Computed values

With optB88-vdW, we obtain for AgInSnTe4 in No. 82 a calculated band gap of 0.58 eV.
Calculations on Mo2RuAl3 in No. 194 with revTPSS yield a density of electronic states g(E) within roughly 0.4 eV on either side of the Fermi level of 0.545 states/eV per atom.
With rev-vdW-DF2, we obtain for rhombohedral tungsten disulfide a min. optical phonon freq. at Γ (imag. as negative) of 290.5 cm-1, a direction-averaged lattice contribution to the thermal conductivity at 300 K of 120.3 W/m-K, a lattice thermal conductivity perpendicular to the c axis at 300 K of 178.8 W/m-K and an isotopically pure lattice thermal conductivity κ_pure at 300 K, averaged over x, y and z of 165.8 W/m-K. In the lab, WS2 (P63/mmc) shows a thermal conductivity of 53 W/(m K) (bilayer) and a thermal conductivity of 124 W/(m K) (in the basal plane, 295 K).
With PBEsol, we obtain for Ca2NbO3 in No. 12 a Hill-averaged shear modulus G_H of 83.35 GPa, a polycrystalline Young's modulus (Hill) of 213.9 GPa, a Γ-point frequency of the computational cell's topmost phonon branch of 507.9 cm-1, a Poisson's ratio (Hill) of 0.283, a polycrystalline longitudinal elastic wave velocity v_l of 7.373 km/s and a shear sound speed (polycrystalline) of 4.056 km/s.
Calculations on zinc oxide in No. 186 with r2SCAN (remark: doubtful) yield a static ε_r of 9.2. Experimentally, ZnO (wurtzite, P63mc) has a static permittivity of 8.5 (averaged).
With LDA, we obtain for GaAl2Sb3 in No. 20 a calculated direct band gap of 0.698 eV.
Calculations on rocksalt sodium fluoride in No. 225 (+3% biaxial strain in the (111) plane) with PBEsol yield a cell volume per atom of 12.8 A^3/atom. When unstrained NaF (Fm-3m) is measured, the volume is 12.44 Å³/atom (303 K, diffraction).
With HSE06, we obtain for Ba2Ag2S2Se in No. 12 (+3% biaxial strain in the (001) plane) (remark: without LO-TO splitting) a highest optical phonon frequency at Γ of 205 cm-1.
Calculations on ZrPtAg2 in No. 63 with PBEsol yield a mass per unit volume of 11.96 g/cm^3, an average nearest-neighbour interatomic distance of 2.708 angstrom, a cell length a of 5.414 angstrom, a lattice constant b of 11.05 angstrom, a lattice constant c of 4.661 angstrom and a mean Ag-site bond distance (CN = 12) of 2.931 angstrom.
With AM05, we obtain for AlGa3N3As in No. 8 a density of electronic states g(E) within roughly 0.4 eV on either side of the Fermi level of 0.063 states/eV per atom.
Calculations on Li2PbGeTeS2Se in Cm with r2SCAN yield a formation energy of -0.82 eV atom⁻¹.
Calculations on Re4S4Te3Se in No. 160 (+0.5% biaxial strain in the (0001) plane) with r2SCAN yield a cell length a of 7.077 angstrom, a lattice constant c of 17.57 angstrom, a mass per unit volume of 8.723 g/cm^3, an average nearest-neighbour interatomic distance of 2.476 angstrom, a distance from tellurium to the closest atom in its first coordination shell of 2.806 angstrom and a longest Te–X distance (X = first-shell neighbor) of 2.807 angstrom.